Computed values

| Compound | Space group | Case | Theory | Remark | Result | experiment |
|---|---|---|---|---|---|---|
| LaBiO4 | C2/c | - | AMSET without the carriers' screening of phonons (r²SCAN's bands fitted to HSE06's, with spin-orbit coupling) | - | electron mobility at 900 K (AMSET) 7 cm²/Vs; AMSET power factor at 900 K and optimal electron doping 2.2 μW/(cm K²); Seebeck coefficient calculated with AMSET at 900 K and an electron concentration of 10¹⁹ cm⁻³ -327 μV K⁻¹; maximum n-type thermoelectric figure of merit at 900 K for an assumed κL 0.17; μe (AMSET, 900 K, second-best axis) 6 cm²/Vs; polar optical phonon scattering rate of electrons in the pure crystal at 900 K 451.9 per ps | - |
| (310) MnPdO4 surface | Cmmm | - | r2SCAN | - | surface energy σ 1.46 J/m² | - |
| G-phase Ti6Ni7Al16 | - | - | r2SCAN | - | density ρ 4.64 g/cm3; decomposition energy (negative if stable) -29 meV atom⁻¹; cohesive energy (E_coh) 4.68 eV atom⁻¹; D(EF) 0.35 per eV per atom | - |
| ZrSiSe | P4/nmm | - | r2SCAN | - | elastic shear modulus 59 GPa; E-modulus 143 GPa | - |
| La3BiO7 | Cmcm | temperature: 300 | HSE06 | - | lattice thermal cond. κ_latt ∥ c (T = 300 K, HSE06, Boltzmann eq.) 3.16 W/(m·K) | - |
| kochkarite (PbBi4Te7) | P-3m1 | - | AMSET without the carriers' screening of phonons (r²SCAN's bands fitted to HSE06's, with spin-orbit coupling) | - | 1/τ_POP (holes, pure crystal, 600 K) 84.1 per ps | - |
| Mg3CdSe4 | Pmn21 | (010) surface | r2SCAN | - | surface energy σ 0.43 J/m² | - |
| Ag2Au9In | C2/m | - | r2SCAN | - | magnetization M 0.00 μB/atom | - |
| alpha-BiTaO4 | - | - | strained cells' levels (r²SCAN, without spin-orbit coupling) | - | DP constant for holes 2.5 eV | - |
| ThZnGe2 | I4/mmm | - | r²SCAN+rVV10 | - | elastic shear modulus 61 GPa; E-modulus 152 GPa | - |
| pyrochlore Lu2Ru2O7 | - | - | r2SCAN | - | cell volume per atom 11.5 Å³/atom | - |
| fluorite CdF2 | - | - | HSE06 | - | computed band gap Eg 5.25 eV | band gap 8.0 eV (approximate value) |
| Sc2SiSe | Cmcm | - | r2SCAN | without scattering by electrons; metallic, and in good metals electrons carry most of the heat; the lattice part leaves out scattering by electrons, so may be too high | phononic thermal conductivity κph parallel to the crystallographic a axis at room temperature from the BTE at the r2SCAN level 18.21 W/(m·K); r2SCAN lattice thermal conductivity κL in the b direction at room temperature from the phonon Boltzmann equation 5.54 W/(m·K); c-axis lattice thermal conductivity at room temperature from the Boltzmann transport equation with r2SCAN 19.10 W/(m·K); direction-averaged phonon thermal conductivity of the isotopically pure crystal at room temperature from the Boltzmann transport equation with r2SCAN 14.98 W/(m·K); r2SCAN-BTE phonon thermal conductivity at room temperature, maximised over all directions 19.10 W/(m·K) | - |
| Mg2GaSbO6 | R3 | - | HSEsol | - | magnetization M 0.00 μB/atom | - |
| SrGeO3 | P-1 | - | r2SCAN | - | bulk modulus B0 80 GPa | SrGeO3 (Pm-3m): bulk modulus 194 GPa (powder X-ray diffraction in a diamond anvil cell) |
| (011) Li2Sm2Si3 surface | Cmcm | - | r2SCAN | - | surface energy σ 1.14 J/m² | - |
| (001) α-V2O5 surface | - | - | r²SCAN+rVV10 | - | ionization potential 9.02 eV | - |
| SrLaMnTaO6 | Pc | - | r²SCAN+U | - | magnetization M 0.00 μB/atom | - |
| Rb3Mn2Cl7 | I4/mmm | - | r²SCAN+U+rVV10 | - | ΔHf -1.99 eV atom⁻¹ | - |
| SrRh6As4 | P-6m2 | - | r2SCAN | - | intermediate principal plasma energy normalized to the largest 1; solar absorptivity of a planar surface 47 %; visible light transmission (VLT) at 10 nm film thickness 20 %; plasmonic quality factor −ε1/ε2 at 633 nm 0.00; reflectance (633 nm) 50 %; 633 nm reflectivity contrast between light polarizations 4 points | - |
| GaSI | I41/a | - | r²SCAN+rVV10 | - | total (electronic + ionic) dielectric constant 6.4 | - |
| Gd2MoO6 | P2_12_12_1 | - | r2SCAN | - | ΔHf -3.11 eV atom⁻¹ | - |
| Nowotny–Juza LiZnAs | - | - | r²SCAN+rVV10 | - | phononic thermal conductivity κph parallel to the crystallographic a axis at room temperature from the BTE at the r2SCAN level 7.30 W/(m·K); r2SCAN lattice thermal conductivity κL in the b direction at room temperature from the phonon Boltzmann equation 7.30 W/(m·K); c-axis lattice thermal conductivity at room temperature from the Boltzmann transport equation with r2SCAN 7.30 W/(m·K); phonon mean free path at 50% cumulative lattice thermal conductivity at room temperature (BTE, r2SCAN) 26.7 nm; direction-averaged phonon thermal conductivity of the isotopically pure crystal at room temperature from the Boltzmann transport equation with r2SCAN 7.51 W/(m·K); 4-phonon to total scattering rate ratio for heat-carrying modes (phonon BTE, r2SCAN, 300 K) 8.4 % | - |
| gamma2′-AuCd | - | - | the Boltzmann equation for a metal (r²SCAN, scaled by Ziman's formula, with PBEsol's spin-orbit correction) | - | electrical resistivity due to phonon scattering at 77 K in the Ziman approximation, using r2SCAN with any correction for spin-orbit interaction 2.34 micro-ohm cm | - |